First-principles data

* CoIn3 (P42/mnm), +0.75% biaxial strain in the (001) plane: GGA-PBEsol εzz (z normal to the (001) plane) -0.729 %
* cobaltous iodide (P3̄m1), P = 1 GPa: LDA cell volume per atom 23 Å³/atom
* SrHfSb2Se2 (P4mm): PET-OMAD-S (machine-learned potential) cell volume per atom 25 Å³/atom
* Hg₃S₂Se (Imm2): r2SCAN+D3(BJ) (remark: doubtful) modulus of rigidity (Hill average) 13.07 GPa, aggregate Young's modulus Y (VRH) 36.49 GPa, Poisson's ratio (Voigt–Reuss–Hill average) 0.396, polycrystalline longitudinal sound velocity 3.131 km s⁻¹, transverse acoustic velocity vT in polycrystalline form 1.302 km s⁻¹, Debye temperature (elastic) 146.7 K
* NbMo₃N₄ (P2/m), [001] axis strained uniaxially by -0.5%: PET-OMat-S (machine-learned potential) cell volume per atom 10 Å³/atom
* ZnPt2In3 (R3m): WC density of states within about 0.2 eV of the Fermi energy 0.409 states/eV per atom
* rhombohedral perovskite cesium trichlorogermanate: SevenNet-l3i5 (machine-learned potential) cell volume per atom 35 Å³/atom
* ordered Ga₀.₅Al₀.₅N (P3m1), (0001)-plane biaxial strain: +2%: PET-OMat-S (machine-learned potential) strain-induced change in total energy 11.55 meV/atom, average in-plane stress (σxx + σyy)/2 (tensile > 0) 7.936 GPa
* In2SeS, sheet, +0.5% biaxial strain in its plane: optB88-vdW (remark: doubtful) electron affinity (EA) 4.7 eV
* Ti₂Si₃C₅ (R3m): PET-OMat-S (machine-learned potential) cell volume per atom 12 Å³/atom
* GeSiO4 (C2), +2% biaxial strain in the (010) plane: GGA-PBE cell volume per atom 17 Å³/atom
* Ir₁₁Ni (P6̄m2), [11̄00] axis strained uniaxially by -1.2%: GFN1-xTB (tight binding) strain-induced change in total energy 1.968 meV/atom, tension-positive uniaxial stress -3.176 GPa
* Cd4SSe2Te (P3m1): r²SCAN cell volume per atom 30 Å³/atom
* WMo3Te8 (Imm2), -0.75% uniaxial strain along [001]: LDA reciprocal of the direction-averaged inverse hole effective mass 1.380 m_0
* TaNi2 (I4/mmm), +1.5% biaxial strain in the (100) plane: GGA-PBE cell volume per atom 13 Å³/atom [measured: unstrained TaNi2 (I4/mmm): volume = 13.23 Å³/atom (diffraction)]
* Sc₂AsPO₈ (I4̄m2), [100] axis strained uniaxially by +1%: SevenNet-0+D3(BJ) (machine-learned potential) cell volume per atom 11 Å³/atom
* InGaAlSb3 (P3m1), +2% uniaxial strain along [1-100]: GGA-PBE strain-induced change in total energy 2.207 meV/atom, tension-positive uniaxial stress 1.218 GPa
* La₂FeAlO₆ (Fm3̄m), P = 12 GPa: GGA-PBEsol (remark: doubtful: the cells may be in different spin or electronic states, so their differences needn't come from the stated change) density of states within about 0.2 eV of the Fermi energy 0.419 states/eV per atom, near-EF spin polarization -99.99 %, largest local magnetic moment (spin contribution) 0.801 Bohr magnetons
* zinc-blende copper monochloride (F4̄3m), [110] axis strained uniaxially by +4.5%: PET-OMAD-S+D3(BJ) (machine-learned potential) (remark: without LO-TO splitting) top zone-centre optical mode 204 cm^-1 [measured: unstrained CuCl (F-43m): highest zone-centre phonon = 173 cm⁻¹ (single crystal, 80 K, Raman)]
* Hf₄CoCu (C2/m): MACE-MPA-0 (machine-learned potential) heat of formation -0.2 eV atom⁻¹
* Ag2NiSn (Pm), +0.75% biaxial strain in the (001) plane: PW91 density of states within about 0.2 eV of the Fermi energy 0.489 states/eV per atom, strain-induced change in total energy 0.747 meV/atom, average in-plane stress (σxx + σyy)/2 (tensile > 0) 0.783 GPa
* full-Heusler NbFe2Al (Fm-3m), +1.5% biaxial strain in the (001) plane, other dimensions held: GGA-PBE (remark: without LO-TO splitting) top zone-centre optical mode 324 cm^-1
* ordered W₀.₅Mo₀.₅Te₂ (Cm): rev-vdW-DF2 cell volume per atom 26 Å³/atom
* 4H-cadmium diiodide: PBE+D3 heat of formation -1.0 eV atom⁻¹ [measured: CdI2 (hexagonal): formation enthalpy = -203.3 kJ/mol, or -0.7024 eV/atom (298 K)]